Calculated properties

* ReK₂RbO₄ (I4̄), ε_biax = +0.8% in the (001) plane: HSE06 ε$_{zz}$ (z normal to the (001) plane) -1.249 %
* 1T-vanadium(IV) telluride (P$\bar{3}$m1), (0001) in-plane biaxial strain of -4.5%: rVV10 cell volume per atom 26 Å^3/atom [expt.: unstrained VTe2 (C2/m): volume = 24.47 Å³/atom (diffraction)]
* L10 NiFe: PBEsol (remark: doubtful) average band velocity magnitude at E$_{F}$ 4.507 10⁵ m/s
* La$_{5}$ScIn$_{2}$N$_{2}$ (I4/mmm): r2SCAN N(E) within ~0.4 eV of E$_{F}$ 0.504 states/eV per atom, ω$_{max}$(Γ) of the simulation cell 400.2 1/cm
* Ti$_{2}$Rh$_{2}$Co$_{3}$Ni (Fmmm): PBEsol (remark: without LO-TO splitting) ω$_{max}$(Γ) 293 1/cm
* Al$_{2}$P$_{2}$SeS$_{5}$ (Cm): MN15 (remark: doubtful: it includes the strain energy of another functional's geometry) mixing enthalpy with respect to C2/m AlPSe$_{3}$ and C2/m AlPS$_{3}$ 20.29 meV per atom
* Pr$_{2}$Zr$_{2}$O$_{5}$S$_{2}$ (I4/mmm): MACE-MPA-0 (machine-learned potential) C$_{44}$ 26.20 GPa, Voigt-Reuss-Hill Poisson ratio ν$_{VRH}$ 0.346, longitudinal wave speed c$_{L}$ in a polycrystal 5.919 km/s, polycrystalline transverse sound velocity 2.871 km/s, Debye temperature (elastic) 365.5 K
* Li$_{2}$AgBiBr$_{6}$ (R3), (0001) in-plane biaxial strain of +2%: r2SCAN static k value 16
* Mg$_{2}$Hg$_{2}$Se$_{3}$Te (P3m1), (0001) in-plane biaxial strain of +1%: r2SCAN cell length a 4.427 Å, unit cell dimension c 14.12 Å, volumetric mass density 5.641 g/cm3, nearest-neighbor distance averaged over all atoms 2.642 Å, shortest Se–X distance (X in the first shell) 2.573 Å, distance from Se to its farthest first-shell neighbor 2.699 Å
* Ag$_{2}$CuAuGa$_{8}$ (I4/mmm): r²SCAN+rVV10 calculated electronic band gap 0.0 eV
* TiNb2TaC4 (Pmm2): PBEsol+DMFT long-time d-shell moment in the paramagnet (maximum over sites) 0.082 μB, largest unscreened (instantaneous) d-shell local moment 1.653 μB, quasiparticle mass renormalisation 1.046
* Sc4In3N7 (Immm): PBEsol (remark: without LO-TO splitting) ω$_{max}$(Γ) 622 1/cm
* IrIn$_{2}$ (Fm$\bar{3}$m): optB88-vdW C$_{44}$ 27.02 GPa, Voigt-Reuss-Hill Poisson ratio ν$_{VRH}$ 0.382, longitudinal wave speed c$_{L}$ in a polycrystal 3.671 km/s, polycrystalline transverse sound velocity 1.607 km/s, Debye temperature (elastic) 191.6 K
* Zr$_{3}$CN (R32): LDA N(E) within ~0.2 eV of E$_{F}$ 0.777 states/eV per atom
* WV$_{3}$N$_{4}$ (Pmm2): PBEsol E$_{form}$ -1.2 eV atom⁻¹
* Cd4STe3 (I-42m): PBEsol (remark: doubtful) direction-averaged optical dielectric constant 8.611, long-wavelength index of refraction (isotropic average) 2.934